PBE+U run on GdDy₂NbO₇ (gadolinium dysprosium niobium oxide) (space group Cmcm, no. 63) finished: cell length a = 7.499 Å, lattice constant b = 10.58 Å, c lattice constant = 7.569 Å
PET-OMAD-S (machine-learned potential) run on SnZnCSe (space group I2₁2₁2₁, no. 24), -1.5% [010] uniaxial strain finished: mean atomic volume = 19 A^3/atom
PBE run on half-Heusler ScNiBi (space group F-43m) finished: mean atomic volume = 20 A^3/atom
PBE+D3(BJ) run on MoVSe₃Te (space group P3m1, no. 156) finished: mean atomic volume = 21 A^3/atom
MACE-MPA-0 (machine-learned potential) run on RhCuAl2 (space group P4/mmm), on the lattice of NiCuAl2 (remark: without LO-TO splitting) finished: highest Γ-point phonon frequency = 375 cm^-1
PET-OMat-S (machine-learned potential) run on CuNi₄AlSe₈ (copper nickel aluminum selenide) (space group F4̄3m, no. 216) finished: ΔH_f = -0.3 eV atom⁻¹
r2SCAN run on Y3Sc4N7 (space group C2/m), C2/m order with 48% unlike pairs finished: calculated E_g (direct) = 1.089 eV
MACE-MPA-0 (machine-learned potential) run on DyTaO4 (space group P2/c) (remark: not the ground state) finished: G_Hill = 63.35 GPa, VRH Young's modulus = 164.9 GPa, VRH Poisson's ratio = 0.302, longitudinal sound velocity v_l (polycrystalline) = 4.992 km s⁻¹, speed of sound (shear waves, polycrystal) = 2.660 km s⁻¹, Debye temperature (elastic) = 380.3 K [experiment: DyTaO4 (phase not stated): Young's modulus = 135.45 GPa]
PBEsol run on rock-salt indium antimonide finished: mean atomic volume = 27 A^3/atom [experiment: InSb (F-43m): volume = 33.98 Å³/atom (diffraction)]
PBEsol run on PdNiAuZn (space group P42/mmc) (remark: doubtful: the cells may differ in a second way, such as a distortion that only some of them made, so their differences needn't come from the stated change) finished: N(E) within ~0.4 eV of E_F = 0.707 states/eV per atom, relative energy vs. F4̄3m ordering = -21.33 meV/atom
MACE-MPA-0 (machine-learned potential) run on NbTa₃Co₈ intermetallic (space group P3m1, no. 156) finished: G_Hill = 68.74 GPa, VRH Young's modulus = 186.7 GPa, second-order elastic constant C11 = 334.5 GPa, second-order elastic constant C12 = 174.1 GPa, second-order elastic constant C13 = 165.0 GPa, second-order elastic constant C33 = 301.8 GPa
PBEsol run on Sn₃Si₂ (tin silicide) (space group R3m, no. 160) (remark: without LO-TO splitting) finished: highest Γ-point phonon frequency = 438 cm^-1
PBE run on AlCu (space group Pmmn) finished: wavenumber of the lowest-lying optical phonon at the Brillouin zone centre (negative if imaginary) = 115.3 cm^-1
PET-OMat-S (machine-learned potential) run on potassium bismuthide (K₃Bi) (space group P6₃/mmc, no. 194) finished: mean atomic volume = 47 A^3/atom [experiment: volume = 45.17 Å³/atom (diffraction)]
PBE run on m-zirconia finished: calculated E_gap = 3.6 eV [experiment: band gap = 5.3 eV]
PET-MAD-S 1.6 (machine-learned potential) run on CsAg2Cl3 (space group Cmcm) finished: mean atomic volume = 31 A^3/atom
PET-OMat-S (machine-learned potential) run on ScNi2In (space group Fm-3m) finished: K_0 = 122 GPa
rev-vdW-DF2 run on MoWS₂Se₂ (space group P3m1, no. 156), ε_biax = +2.4% in the (0001) plane finished: mean atomic volume = 20 A^3/atom
PBE run on Pb₂GeSiO₈ (space group Cmm2, no. 35), fixed Sn₂GeSiO₈ cell finished: calculated E_g (direct) = 0.268 eV
PBEsol run on orthorhombic zinc germanium nitride, +4.5% [001]/[010] shear strain finished: m_h* (harmonic average over directions) = 0.472 m0, strain energy = 6.277 meV/atom, shear stress σ_s = 3.933 GPa
PBE run on InGaAs₂ (indium gallium arsenide) (space group P3m1, no. 156) finished: K_0 = 53 GPa
PBE run on Sn2GeSiO8 (space group I-4) finished: ρ = 6.159 g/cc, mean nearest-neighbor separation = 1.798 Å, cell length a = 4.791 Å, c lattice constant = 10.95 Å, average of the 8 shortest interatomic distances from the Sn site = 2.234 Å
PBEsol run on InAlAsBi (space group Pmm2, no. 25) finished: mean atomic volume = 30 A^3/atom
rev-vdW-DF2 run on FeNi₃Si₈ (iron nickel silicide) (space group Cmmm, no. 65) (remark: doubtful: it includes the strain energy of another functional's geometry) finished: ΔH_f = -0.4 eV atom⁻¹
PBEsol run on purple plague (AuAl₂) (space group Fm3̄m, no. 225), -0.75% [001] uniaxial strain finished: N(E) within ~0.2 eV of E_F = 0.302 states/eV per atom, Fermi velocity averaged over the Fermi surface = 10.84 10⁵ m/s, strain energy = 0.251 meV/atom, σ_uniaxial (tensile > 0) = -0.579 GPa
CHGNet 0.3.0 (machine-learned potential) run on sodium ferrite (NaFeO₂) (space group R3̄m, no. 166), +1.6% [0001] uniaxial strain finished: strain energy = 0.945 meV/atom, σ_uniaxial (tensile > 0) = 1.710 GPa
PBEsol run on Pb2SSe (space group R-3m), started as Cm (remark: doubtful: it includes the strain energy of another functional's geometry) finished: ΔH_f = -0.5 eV atom⁻¹
rigid-ion Morse (force field) run on barium titanate (BaTiO₃) (space group Amm2, no. 38), ε_biax = +1.5% in the (010) plane (remark: doubtful) finished: strain energy = 6.025 meV/atom, average in-plane normal stress (+ tensile, − compressive) = 4.911 GPa
PBEsol run on BaSrNb₂O₆ (barium strontium niobium oxide) (space group Fm3̄m, no. 225), ε_biax = -2.25% in the (001) plane finished: N(E) within ~0.2 eV of E_F = 0.233 states/eV per atom
PBEsol run on Ba₃SnTi₂O₉ (barium tin titanium oxide) (space group Amm2, no. 38) finished: mean atomic volume = 13 A^3/atom
PBEsol run on HfSeTe, sheet finished: mean in-plane stiffness (2D Young's modulus) = 49.17 N/m
B3LYP run on Ca₂HfZrS₆ (calcium hafnium zirconium sulfide) (space group R3, no. 146) finished: calculated E_gap = 2.9 eV